Calculated properties

| Formula | Space group | System | Functional | Remark | Atomic volume [Å3/atom] | experiment |
|---|---|---|---|---|---|---|
| RhCu2Al4 | Cmmm | - | DFT-r2SCAN | - | 14 | - |
| potassium metatantalate | Pm-3m | -0.75% biaxial strain in the (110) plane | DFT-PBEsol | - | 13 | unstrained KTaO3 (Pm-3m): volume 12.69 Å³/atom (298 K, diffraction) |
| Zr3S4Te2 | P-3m1 | - | DFT (LDA) | - | 23 | - |
| rock-salt SnSe | Fm-3m | - | DFT-PBEsol | - | 26 | volume 27.27 Å³/atom (diffraction) |
| InB3As2SbP | Pm | - | DFT-HSE06 | - | 19 | - |
| scandium orthoniobate | Cmc21 | - | PET-MAD-S 1.6 (machine-learned potential) | - | 13 | - |
| CdMg3S4 | P-43m | -0.75% uniaxial strain along [001] | HSEsol | - | 23 | - |
| Al2Cu2PtIrZr2 | P-4m2 | - | DFT-PBEsol | - | 15 | - |
| lithium hexafluorostannate | P-31m | - | DFT-r2SCAN | - | 11 | - |
| AlGaZr | Pmma | - | PET-MAD-S 1.6 (machine-learned potential) | doubtful: it relaxed to a cell whose proportions differ from the given one's by over 8% | 18 | - |
| GeSi2 | Imma | at 4 GPa | DFT-PBEsol | - | 20 | - |
| SbNbO4 | Cmc21 | - | SevenNet-0 (machine-learned potential) | - | 15 | SbNbO4 (Pna21): volume 13.47 Å³/atom (diffraction) |
| In5Sb3Te3 | Pmm2 | - | DFT-r2SCAN | - | 37 | - |
| Al2CuTi | P4/mmm | - | LAK | - | 15 | - |
| TiZrGe2O8 | C222 | - | GAM | - | 12 | - |
| InYTe2 | R3m | - | DFT-r2SCAN | - | 35 | - |
| HfSnO4 | P-421m | - | r²SCAN+SOC | - | 12 | - |
| Ir2BaSb2 | I4/mmm | - | SCAN+rVV10 | - | 24 | - |
| Sr2NiCuSb2 | P-6m2 | -1.2% biaxial strain in the (0001) plane | DFT (LDA) | - | 24 | - |
| Sc2SeP | R-3m | - | DFT (LDA) | - | 18 | - |
| Hg2Zn2SeTe3 | P-4m2 | - | DFT-r2SCAN | - | 30 | - |
| GaBAs2 | R3m | +1% biaxial strain in the (10-10) plane | DFT-PBEsol | - | 18 | - |
| AgMoFr2Br6 | Fm-3m | - | DFT-PBEsol | - | 31 | - |
| ZnCd3Te4 | Amm2 | -1.5% uniaxial strain along [100] | DFT-PBEsol | - | 32 | - |